At the DFT-r2SCAN level, trigonal K₂Ga₂Sb₂O₇ in P-3 shows a cell volume per atom of 18.1 Å3/atom.
According to DFT-r2SCAN, tetragonal Fe₃AlSi₂ in P4/mmm has a cell volume per atom of 10.5 Å3/atom.
At the DFT-r2SCAN level, cubic Zr₃TlC in Pm-3m (spin polarisation off) shows a cell volume per atom of 19.1 Å3/atom.
According to DFT-r2SCAN, GdTaSi in P4/nmm has a cell volume per atom of 21.0 Å3/atom.
According to r2SCAN+rVV10, Rb12Au6O in R-3 has a cell volume per atom of 43.2 Å3/atom.
At the r2SCAN+rVV10 level, orthorhombic Pr₄O₄(PO₄)Cl in Pmn2₁ shows a cell volume per atom of 15.9 Å3/atom. When it is measured, the volume is 15.92 Å³/atom (293 K, diffraction).
At the DFT-r2SCAN level, tetragonal LiGeBO₄ in I-4 shows a cell volume per atom of 10.0 Å3/atom. In the lab, LiGeBO4 (I-4) shows a volume of 9.99 Å³/atom (diffraction).
According to rev-vdW-DF2, tetragonal Ta₂Se in P4/nmm has a cell volume per atom of 18.9 Å3/atom. As measured, it has a volume of 18.67 Å³/atom (diffraction).
According to r2SCAN+rVV10, monoclinic Bi₃InS₆ in P2₁/m has a cell volume per atom of 24.5 Å3/atom.
According to DFT-r2SCAN, monoclinic Ga₂AlTe₃ in C2/m has a cell volume per atom of 32.4 Å3/atom.
According to DFT-r2SCAN, monoclinic Sr₂ErBiO₆ in P2₁/c has a cell volume per atom of 14.7 Å3/atom.
At the DFT-r2SCAN level, orthorhombic BaLaCuTe₃ in Pnma shows a cell volume per atom of 34.0 Å3/atom. As measured, BaLaCuTe3 (Pnma) has a volume of 32.60 Å³/atom (diffraction).
According to DFT-r2SCAN, orthorhombic Ti₃Co₃Ga in Cmcm has a cell volume per atom of 13.5 Å3/atom.
At the DFT-r2SCAN level, triclinic Zr₁₅VO₃₂ in P1 shows a cell volume per atom of 11.7 Å3/atom.
According to optB86b-vdW, orthorhombic PdSn₄ in Ccce has a cell volume per atom of 24.2 Å3/atom. Experimentally, it has a volume of 23.55 Å³/atom (diffraction).
According to HSEsol, triclinic Cu₂InAlSe₂S₂ in P1 has a cell volume per atom of 20.9 Å3/atom.
According to r2SCAN+rVV10, Rb4HfS4 in I-42m has a cell volume per atom of 42.6 Å3/atom.
At the DFT-r2SCAN level, hexagonal Ca₄GdBi₃ in P-6c2 shows a cell volume per atom of 32.1 Å3/atom.
According to DFT-r2SCAN, monoclinic K₂Ca₂Si₂O₇ in C2/m has a cell volume per atom of 14.6 Å3/atom.
According to r2SCAN+rVV10, rhombohedral CdInSbS in R3m has a cell volume per atom of 30.0 Å3/atom.
At the DFT-r2SCAN level, orthorhombic Sr₂Si in Pnma shows a cell volume per atom of 33.4 Å3/atom. In experiments on it, the volume is 33.35 Å³/atom (diffraction).
At the DFT-r2SCAN level, Mg6VO8 in Fm-3m shows a cell volume per atom of 9.9 Å3/atom.
According to r2SCAN+U, orthorhombic BaSm₂CoO₅ in Immm has a cell volume per atom of 14.5 Å3/atom. Experiment gives it a volume of 14.54 Å³/atom (diffraction).
According to DFT-r2SCAN, trigonal Ti₃C₂N in P-3m1 has a cell volume per atom of 9.9 Å3/atom.